Within rMS-RPBEl, the (100) surface of tetragonal TiRhCu2 (I4/mmm, No. 139) (3.6 Å film) is found to have a vacuum work function of 4.04 eV.

A Hf-on-Ti substitution (site 3 of 3) in rhombohedral CrTi3TaC5 (R3m, No. 160) (1 in 12) was studied in DFT (PBEsol) (remark: doubtful: the cells may differ in a second way, such as a distortion that only some of them made, so their differences needn't come from the stated change), where its substitution energy equals -0.31 eV.

CaTe3O8 (C2/c) was studied in hybrid DFT (HSE06), where its calculated largest gap near E_F equals 3.899 eV and its calculated energy gap between occupied and unoccupied states equals 3.899 eV.

The (010) surface of AuAg3 (C2/m) (4.3 Å film) was studied in DFT (LDA), where its DOS within ~0.2 eV of E_F equals 0.283 states/eV per atom.

orthorhombic EuAuZn2Ge (Fmm2, No. 42) was studied in hybrid DFT (HSE06), where its net magnetization equals 1.41 μB per atom.

A neutral As-on-Ga antisite in InGa2AlAs4 (C2/m) (32-atom cell) was studied in hybrid DFT (HSE06), where its DOS within ~0.4 eV of E_F equals 0.275 states/eV per atom.

L10 VIr was studied in DFT (PBEsol), where its volume per atom equals 13.5 Å³/atom. Experiment gives it a volume of 13.79 Å³/atom (diffraction).

Within DFT (PBEsol), PuP (Fm-3m) is found to have a DOS within ~0.4 eV of E_F of 2.858 states/eV per atom, a spin polarisation near the Fermi level of 94.00 % and a largest atomic spin magnetic moment of 4.504 μ_B. In the lab, it shows an ordered moment of 0.77 μB (NaCl type, for Pu, neutron diffraction).

YbCuAl2 (C2/m) was studied in DFT (PBEsol) (remark: doubtful: two programs disagree under PBEsol), where its DOS within ~0.4 eV of E_F equals 2.587 states/eV per atom.

A N-on-B substitution (7-fold site) in rhombohedral NiB4 (R-3m, No. 166) (1 in 52) was studied in r2SCAN+SOC, where its DOS within ~0.4 eV of E_F equals 0.157 states/eV per atom.

The (010) surface of orthorhombic FeCo6Ga5 (Cmmm, No. 65) (18.1 Å film) was studied in DFT (r2SCAN) (remark: doubtful), where its vacuum work function equals 4.66 eV.

The (101) surface of tetragonal CuAl5 (P4/mmm, No. 123) (5.4 Å film) was studied in hybrid DFT (HSE06) (remark: doubtful: it includes the strain energy of another functional's geometry), where its γ_surf equals 1.05 J/m2.

A Sn-on-In substitution (next to 2 As and 2 Te) in tetragonal AgIn3As2Te2 (P-4m2, No. 115) (1 in 12) was studied in DFT (r2SCAN) (remark: doubtful), where its substitution energy equals 0.95 eV.

Within DFT (r2SCAN), O substituting for C (next to 2 Cr, 1 Hf and 3 Ti) in HfTi2CrC4 (P-1) (1 in 16) is found to have a DOS within ~0.4 eV of E_F of 0.265 states/eV per atom, a spin polarisation near the Fermi level of 45.90 %, a total spin moment per cell of 8.246 μ_B and a largest atomic spin magnetic moment of 2.099 μ_B.

orthorhombic Au3InBiSb (Amm2, No. 38) was studied in PET-OMat-S (machine-learned potential), where its volume per atom equals 24.7 Å³/atom.

A film, in (0001) orientation, of Ru2Co5 (about 14 Å thick ({111} on the underlying cubic axes)) was studied in DFT (PBEsol), where its calculated E_gap equals 0.00 eV.

Within r2SCAN+SOC, Li substituting for Zn in NbPd5Zn (P4/mmm) (1 in 4) is found to have a substitution energy of 0.79 eV.

The (100) surface of monoclinic Co2Pt2Ni3 (C2/m, No. 12) (4.0 Å film) was studied in HSE12s, where its calculated E_gap equals 0.00 eV.

Within rVV10, tetragonal SrPt3Ga4 (P4/mmm, No. 123) (remark: doubtful: it includes the strain energy of another functional's geometry) is found to have an enthalpy of formation of -0.68 eV atom⁻¹.

Within MS1, the (11-20) surface of monoclinic BeZnS2 (Cm, No. 8) (7.2 Å film) is found to have a calculated E_gap of 3.75 eV.

tetragonal ordered SrHf0.5Ti0.5O3 (I4/m, No. 87) was studied in DFT (r2SCAN) (remark: doubtful: the cell and its end members may not have kept one structure), where its excess enthalpy over a mechanical mixture of I4/mcm SrTiO3 and I4/mcm SrHfO3 equals 8.336 meV atom⁻¹.

Within vdW-DF3-opt1, Nb4VC2N3 (P3m1) is found to have a DOS within ~0.4 eV of E_F of 0.496 states/eV per atom.

Within hybrid DFT (HSE06), a Cl-on-Se substitution (next to 4 Zn) in triclinic ordered Hg0.25Zn0.75S0.25Se0.75 (P1, No. 1) (1 in 12) is found to have a calculated largest gap near E_F of 1.360 eV and a calculated energy gap between occupied and unoccupied states of 0.000 eV.

Within r2SCAN+D3(BJ)-ATM, N substituting for O (next to 2 Sc, 1 V and 1 Zn) in ScZnVO4 (Imma) (1 in 16) is found to have a spin polarisation near the Fermi level of 99.84 %, a total spin moment per cell of 7 μ_B and a largest atomic spin magnetic moment of 1.636 μ_B.